Calculated properties

| compound | space group | case | measured | functional | calculated electronic band gap [eV] |
|---|---|---|---|---|---|
| GaInSSe | Pmn21 | (001) biaxial strain, ε = +2% | - | GW (G0W0 from PBEsol) | 2.16 |
| H4PbAsCl3 | R3 | - | - | r2SCAN meta-GGA | 2.40 |
| W5Ge3 | I4/mcm | shear strain of +3% between the [100] and [001] directions | - | r2SCAN meta-GGA | 0.00 |
| Bi2S3 | P31c | +1.6% biaxial (0001) strain at constant perpendicular cell length | unstrained Bi2S3 (orthorhombic, Pnma): band gap 1.3 eV | MGGAC | 1.74 |
| Lu2O3 | Cmcm | (010) biaxial strain, ε = -3% | unstrained Lu2O3 (Ia-3): band gap 5.5 eV (optical edge) | HSE06 hybrid DFT | 3.88 |
| Zr4HfN5 | I4/mmm | (001) biaxial strain, ε = -2.4% | - | r2SCAN meta-GGA | 0.00 |
| RaSr2Cd6As6 | P-31m | - | - | r2SCAN0 | 1.59 |
| In3Rh4Sc | R-3m | shear strain of +2.25% between the [1-100] and [0001] directions | - | GGA-PBEsol | 0.00 |
| In4AgCuNi6 | I4/mmm | in the unit cell of Ni6CuAgAl4 | - | GGA-PBEsol | 0.00 |
| AlYO3 | Pnma | (100) biaxial strain, ε = +2% | - | DD-PBE0 | 7.77 |
| LaNiO2 | P4/mmm | +0.8% uniaxial strain along [001] | - | r2SCAN meta-GGA | 0.00 |
| Pd2Te3 | R-3m | - | - | SG4 | 0.00 |
| TiGeO4 | P-4m2 | in the unit cell of HfGeO4 | - | GGA-PBEsol | 1.32 |
| SnAl2CdO6 | P-3m1 | (0001) biaxial strain, ε = -1% | - | rev-vdW-DF2 | 0.00 |
| In8P3Sb5 | C222 | - | - | r2SCAN meta-GGA | 0.00 |
| Pd2La | Fd-3m | in the unit cell of YbPd2 | - | TPSS | 0.00 |